Simulation summary

Task: estimate the HSEsol result for a 2D sheet of HAlO2 (uniaxially strained in-plane by +2.4%, normal to a shortest lattice vector, remaining dimensions unchanged) (remark: doubtful: the run may have ended in a false, metastable or unconverged electronic or spin state).
Answer: theoretical minimum direct band gap 5.904 eV

Task: estimate the HSE06@PBE result for BaPbZr2O6 in P4/mmm, tetragonal.
Answer: theoretical VBM–CBM gap 4.66 eV

Task: estimate the DFT (LDA) result for AgInFe4O8 in F-43m, cubic (remark: not the ground state; doubtful: it includes the strain energy of another functional's geometry).
Answer: formation energy per atom -1.31 eV/atom

Q: What does DFT-PBEsol give for VAl in P-6m2, hexagonal?
A: The lattice parameter a is 2.732 Å, the cell length c is 4.375 Å, the D_calc is 4.577 g/cc, the mean nearest-neighbour distance is 2.697 Å, the shortest Al–neighbor distance in the first coordination shell is 2.697 Å and the d_max from Al to its first coordination shell is 2.732 Å.

Q: What does DFT-PBE give for Lu2CoAl8 in P4/mmm, tetragonal?
A: The N(E) within ~0.4 eV of E_F is 0.315 states/eV per atom.

Q: What does DFT-PBE give for Au2O3Cl in R-3m, rhombohedral (remark: doubtful: it includes the strain energy of another functional's geometry)?
A: The formation energy per atom is 0.23 eV/atom.

Task: estimate the DFT (LDA) result for ordered Sn0.25Si0.75O2 in P3m1, trigonal.
Answer: mean atomic volume 19.0 Å3/atom

Q: What does DFT-PBE give for TiNbC2 in P4/mmm, tetragonal?
A: The N(E) within ~0.2 eV of E_F is 0.325 states/eV per atom and the Fermi-surface average of v_F is 6.201 10⁵ m/s.

Q: What does PET-OMAD-S (machine-learned potential) give for HgInGaTe4 in I-4, tetragonal?
A: The wavenumber of the lowest-lying optical phonon at the Brillouin zone centre (negative if imaginary) is 39.43 cm-1.

Task: estimate the SevenNet-l3i5 (machine-learned potential) result for ordered MnTe0.75Se0.25 in Pm-3m, cubic (remark: not the ground state).
Answer: formation energy per atom -0.13 eV/atom

Q: What does DFT-PBE give for HgCdC2O6 in R-3 (+3% biaxial strain in the (0001) plane)?
A: The mean atomic volume is 12.7 Å3/atom.

Q: What does DFT-PBEsol give for Fe3NiB2 in Fmm2 (-2% uniaxial strain along [001])?
A: The N(E) within ~0.2 eV of E_F is 0.756 states/eV per atom, the DOS spin polarization near E_F is -21.43 %, the highest spin magnetic moment among all atomic sites is 1.988 Bohr magnetons, the strain energy is 3.723 meV per atom and the uniaxial stress σ (positive in tension) is -6.811 GPa.

Task: estimate the GFN1-xTB (tight binding) result for B2NP in P-6m2, hexagonal (remark: doubtful: it relaxed to a cell whose proportions differ from the given one's by over 8%).
Answer: VRH shear modulus G 18.18 GPa, Young's modulus (Voigt–Reuss–Hill average) 51.65 GPa, C11 402.8 GPa, C12 392.1 GPa, C13 12.03 GPa and C33 30.94 GPa

Q: What does GW (G0W0 from PBE) give for GeS in R3m, rhombohedral (remark: doubtful: the step to a band edge, which was taken from another method's bands, may not hold here)?
A: The theoretical minimum direct band gap is 0.265 eV.
In experiments on GeS (Pnma), the smallest direct gap is 1.6 eV (single crystal, room-temperature absorption).

Task: estimate the PET-OMat-S (machine-learned potential) result for ZrTaSiGe in Pmm2 (remark: without LO-TO splitting).
Answer: highest optical phonon frequency at Γ 332 cm-1

Q: What does PET-OMAD-S (machine-learned potential) give for Dion–Jacobson RbLaTa2O7 ((110)-plane biaxial strain: +2%)?
A: The mean atomic volume is 15.8 Å3/atom.

Q: What does DFT-PBE give for cubic perovskite SrRuO3 (under an applied pressure of 10 GPa)?
A: The N(E) within ~0.2 eV of E_F is 0.520 states/eV per atom, the DOS spin polarization near E_F is 4.44 % and the highest spin magnetic moment among all atomic sites is 1.041 Bohr magnetons.
In experiments on SrRuO3 (Pnma) at ambient pressure, the ordered moment is 1.4 μB (for Ru, neutron powder diffraction).

Q: What does PBE+D3(BJ) give for rutile SnO2 ((001)-plane biaxial strain: +0.8%)?
A: The electron effective mass m* is 0.17 m_0.
As measured, unstrained SnO2 (P42/mnm) has an electron mass of 0.3 m_e (density-of-states).

Task: estimate the DFT-PBEsol result for ordered Cd0.5Zn0.5WO4 in P2, monoclinic.
Answer: mean atomic volume 11.7 Å3/atom

Q: What does HSE06@PBE give for t-HfO2 ((001)-plane biaxial strain: -1%)?
A: The theoretical minimum direct band gap is 6.591 eV.
As measured, unstrained HfO2 (monoclinic, P21/c) has a smallest direct gap of 5.61 eV (powder, 300 K, diffuse reflectance).

Q: What does DFT-r2SCAN give for ordered Ga0.5Al0.5P in P-4m2, tetragonal?
A: The mean atomic volume is 20.4 Å3/atom.

Task: estimate the DFT-PBE result for ordered Sn0.125Ge0.125Si0.75 in Cm, monoclinic (Cm ordered phase, 50% dissimilar pairs).
Answer: mean atomic volume 22.6 Å3/atom

Q: What does DFT-r2SCAN give for LaGdV2O6 in P4/mmm, tetragonal (under an applied pressure of 4 GPa) (remark: not the ground state; doubtful)?
A: The N(E) within ~0.2 eV of E_F is 0.814 states/eV per atom and the DOS spin polarization near E_F is 40.81 %.

Task: estimate the DFT-PBE result for PbZnSSe in R3m, rhombohedral.
Answer: electron effective mass m* 0.50 m_0